DFT results

DFT-r2SCAN run on Sn5Cu6Au in P-6m2, hexagonal, neutral gold-on-tin antisite defect (site 3 of 3), 36-atom supercell, referenced to the pure elements finished: defect formation energy = 0.4 eV
DFT-HSE06 run on B19 TiAu in Pmma finished: D(E) averaged from about 0.4 eV below to about 0.4 eV above EF = 0.529 states/eV per atom, spin polarization near EF = -4.59 %, largest local magnetic moment (spin contribution) = 1.124 μ_B; vs measured: ordered moment 0.15 μB (orthorhombic Pmma, for Ti, neutron diffraction)
DFT-HSE06 run on Zn5PdSr2 in P2_1/m, monoclinic, copper at the zinc position (3-fold site), 1 out of 20 finished: substitution energy = 0.4 eV
DFT-PBEsol run on trirutile-type Bi2MgO6, (001) surface, 19.6 Å thick layer finished: workfunction = 6.7 eV